Simulation summary

PBEsol predicts that In2GaAlO6 [P-6m2] (+1% biaxial strain in the (0001) plane, other dimensions held) has a theoretical E_gap of 1.42 eV.
HSE06@PBE predicts that Cs3 Ga1 O3 [#12] has a theoretical E_gap of 4.54 eV.
HSE06@PBE predicts that Al1 Ga1 In1 N3 [#156] (-2.4% uniaxial strain parallel to [0001]) has a theoretical E_gap of 2.10 eV.
PBE+rVV10L predicts that Lu1 Nb1 Se4 [#187] (biaxial ε∥ = +0.5%, (0001) plane) has a theoretical E_gap of 0.00 eV.
PBEsol+D3 gives Cd3 Se2 Te1 [#36] (biaxially strained by +2% in the (010) plane, cell otherwise fixed) a theoretical E_gap of 0.17 eV.
LDA gives Mn2AsP2 [P63/mmc] (on the lattice of Mn2SbP2) a theoretical E_gap of 0.00 eV.
B3PW91 predicts that Ga1 In1 P1 Sb1 [#25] (biaxial ε∥ = +1%, (001) plane) (remark: doubtful: the run may have ended in a false, metastable or unconverged electronic or spin state) has a theoretical E_gap of 0.27 eV.
PBEsol predicts that Cl3 Ge2 Mg2 N3 [#146] has a theoretical E_gap of 1.84 eV.
HSE06@PBE predicts that Al1 As2 B1 [#160] (+3.6% uniaxial strain parallel to [1-100]) has a theoretical E_gap of 0.84 eV.
PBEsol gives TiV3Co4Si4 [Pm] (+1.6% uniaxial strain along [100], other dimensions held) a theoretical E_gap of 0.00 eV.
As measured, SiO2 (phase not stated) has a band gap of 9.0 eV (indirect). HSEsol predicts that high quartz (SiO2) has a theoretical E_gap of 7.18 eV.
As measured, Al1 Ga1 O3 (alloy, R-3c) has a band gap of 6.45 eV (film, XPS energy-loss onset). PBE gives Al1 Ga1 O3 [#140] (P = 16 GPa) a theoretical E_gap of 0.70 eV.
Experiment gives Al1 Cl4 Cu1 (P-42c) an optical gap of 4.3 eV (powder, diffuse reflectance edge). PBEsol predicts that Al1 Cl4 Cu1 [#112] has a theoretical E_gap of 2.60 eV.
revTPSS predicts that Ca1 O6 Pb1 Ti2 [#123] has a theoretical E_gap of 1.98 eV.
GW (G0W0@PBE) gives Mo2 S2 Se1 Te1 [#156] (+2% uniaxial strain parallel to [0001]) (remark: doubtful) a theoretical E_gap of 0.87 eV.
In the lab, Al0.5In0.5N (alloy, wurtzite, P63mc) shows an optical gap of 2.56 eV (film, sputtered on sapphire, degenerate n-type 10^20-10^21 cm-3, Burstein-Moss shifted). HSE06@PBE predicts that Al1 In1 N2 [#160] has a theoretical E_gap of 1.79 eV.
r²SCAN predicts that Cd1 Mg1 Te4 Zn2 [#8] (biaxial ε∥ = -1.5%, (001) plane) has a theoretical E_gap of 1.77 eV.
r²SCAN gives C1 N2 Nb3 Ru1 [#107] (P = 4 GPa) a theoretical E_gap of 0.00 eV.
Experimentally, unstrained Zr (P63/mmc) has a band gap of 0 eV (a metal, no gap). PBE gives alpha-Zr [P63/mmc] (+0.5% uniaxial strain along [0001]) a theoretical E_gap of 0.00 eV.
Measurements on unstrained Mg1 N2 Sn1 (alloy, Fm-3m) find a band gap of 2.3 eV. PBEsol gives Mg1 N2 Sn1 [#156] (using the MgGeN2 cell parameters) a theoretical E_gap of 0.25 eV.
r²SCAN predicts that Au2 Sr1 [#191] (biaxial ε∥ = -1%, (0001) plane) has a theoretical E_gap of 0.00 eV.
GFN1-xTB (tight binding) predicts that W3VS8 [Pmm2] (+1.6% uniaxial strain along [100]) has a theoretical E_gap of 0.00 eV.
As measured, Hf1 O4 Si1 (amorphous) has a band gap of 6.0 eV. HSE06@PBE predicts that Hf1 O4 Si1 [#14] has a theoretical E_gap of 5.03 eV.
HSEsol predicts that Mg1 Pb5 Se3 Te3 [#156] has a theoretical E_gap of 1.09 eV.